PBE run on B2 RuAl (space group Pm-3m), -2.4% biaxial strain in the (001) plane finished: volume = 13.3 Å³/atom [experiment: unstrained RuAl (Pm-3m): volume = 13.39 Å³/atom (diffraction)]
PBE run on Pd2LiBi (space group Pm-3m) finished: density of states within about 0.4 eV of the Fermi level = 0.378 states/eV per atom
PBE run on BaSrZr2O6 (space group P4/mmm), +0.8% uniaxial strain along [100] finished: electron effective mass = 0.47 m_e
SevenNet-0 (machine-learned potential) run on Au2PdSn3 (space group R-3c) finished: bulk modulus = 72 GPa